First-principles data

We ran r²SCAN+rVV10 on tetragonal CsICl [I4/mmm] and found that its mean atomic volume is 54 Å^3/atom.
We ran r2SCAN meta-GGA on orthorhombic In₂Y [Imma] and found that its mean atomic volume is 26 Å^3/atom.
We ran HSEsol on orthorhombic SnRa₂Br₃Cl₃ [Pnma] and found that its mean atomic volume is 31 Å^3/atom.
We ran r²SCAN+rVV10 on monoclinic ordered Hf₀.₅Zr₀.₅Br₂ [P2₁/m] and found that its mean atomic volume is 26 Å^3/atom.
We ran r²SCAN+rVV10 on monoclinic V₂Ni₅O₈F₄ [C2/m] and found that its mean atomic volume is 11 Å^3/atom.
When trigonal ThTbN₂F [P3m1] is calculated with r2SCAN meta-GGA, the mean atomic volume is 15 Å^3/atom.
Experiment gives HgSO4 (Pmn21) a volume of 12.59 Å³/atom (diffraction). When HgSO4 [I-4] is calculated with r²SCANh, the mean atomic volume is 15 Å^3/atom.
We ran PBE+D3 on trigonal Gd₂CBr₂ [P-3m1] and found that its mean atomic volume is 24 Å^3/atom.
When orthorhombic Cs₂FeO₅As [Ama2] is calculated with r²SCAN+U, the mean atomic volume is 21 Å^3/atom.
Experimentally, CoLaO3 (Pm-3m) has a volume of 11.15 Å³/atom (diffraction). We ran DFT (PBE) on cubic CoLaO₃ [Pm-3m] and found that its mean atomic volume is 11 Å^3/atom.
In the lab, FeO (R-3m) shows a volume of 10.05 Å³/atom (10 K, diffraction). When tetragonal FeO [I4₁/a] is calculated with r²SCAN+U, the mean atomic volume is 10 Å^3/atom.
We ran r2SCAN meta-GGA on tetragonal EuBr₂ [P4₂/mnm] and found that its mean atomic volume is 38 Å^3/atom.
We ran r²SCAN+U+rVV10 on monoclinic Co₂PO₄F [C2/m] and found that its mean atomic volume is 12 Å^3/atom.
We ran r2SCAN meta-GGA on rhombohedral WNbNaO₆ [R3] and found that its mean atomic volume is 14 Å^3/atom.
As measured, CuCs2O2 (I4/mmm) has a volume of 23.03 Å³/atom (diffraction). When orthorhombic CuCs₂O₂ [Immm] is calculated with r2SCAN meta-GGA, the mean atomic volume is 26 Å^3/atom.
When trigonal HgLiNaS₂ [P3m1] is calculated with r2SCAN meta-GGA, the mean atomic volume is 21 Å^3/atom.
When hexagonal PtMgSi [P-62m] is calculated with r2SCAN meta-GGA, the mean atomic volume is 16 Å^3/atom.
We ran r2SCAN meta-GGA on orthorhombic Ti₂Rh₃MnTe₃ [Imm2] and found that its mean atomic volume is 20 Å^3/atom.
When monoclinic Y₂O₆S [C2/c] is calculated with r2SCAN meta-GGA, the mean atomic volume is 12 Å^3/atom.
When monoclinic FeCo₂Se₄ [C2/m] is calculated with r2SCAN meta-GGA, the mean atomic volume is 17 Å^3/atom.
In the lab, PtTbSi (Pnma) shows a volume of 18.48 Å³/atom (diffraction). When orthorhombic PtTbSi [Pnma] is calculated with DFT (PBE), the mean atomic volume is 19 Å^3/atom.
When Sr3BiCrTc3O12 [R3] is calculated with r²SCAN+U, the mean atomic volume is 12 Å^3/atom.
In experiments on VLaO4 (P21/c), the volume is 13.91 Å³/atom (diffraction). When hexagonal VLaO₄ [P6₂22] is calculated with DFT (PBE), the mean atomic volume is 18 Å^3/atom.
We ran r²SCAN+rVV10 on monoclinic Mg₃TeSeS [P2₁] and found that its mean atomic volume is 27 Å^3/atom.